Simulation summary

| formula | symmetry | system | theory | remark | result | measured |
|---|---|---|---|---|---|---|
| RbCaSbI6 | P312 | +0.75% biaxial strain in the (0001) plane | DFT (PBEsol) | - | frequency of the lowest Γ-point optical mode (negative values denote imaginary frequencies) 10.99 cm^-1 | - |
| Ti3S2Se4 | P-3m1 | - | TM | doubtful: it includes the strain energy of another functional's geometry | formation energy per atom -1.26 eV/atom | - |
| KLiGa2S4 | I-4 | - | DFT (PBEsol) | - | effective mass of electrons 0.34 m_e | - |
| MgAgNiAl | F-43m | - | PET-OMat-S (machine-learned potential) | - | formation energy per atom -0.25 eV/atom | - |
| Zr3S5Te | P3m1 | +1.5% uniaxial strain along [11-20] | rVV10 | - | average DOS within approximately ±0.2 eV of the Fermi level 0.245 states/eV per atom; E_strained − E_unstrained 1.604 meV/atom; uniaxial stress (tension positive) 1.499 GPa | - |
| Ca2CdZn3Te6 | P3m1 | - | r2SCAN meta-GGA | without LO-TO splitting | highest-frequency Γ mode without LO–TO splitting 243 cm^-1 | - |
| TiZrSnS6 | Cm | -0.8% biaxial strain in the (001) plane | HSE06+D3(BJ) | - | atomic volume 20.4 Å³ per atom | - |
| rubidium cadmium trichloride (RbCdCl3) | P63/mmc | - | DFT (PBEsol) | - | formation energy per atom -1.51 eV/atom | RbCdCl3 (Pnma): formation enthalpy = -856.3 kJ/mol (by solution calorimetry) |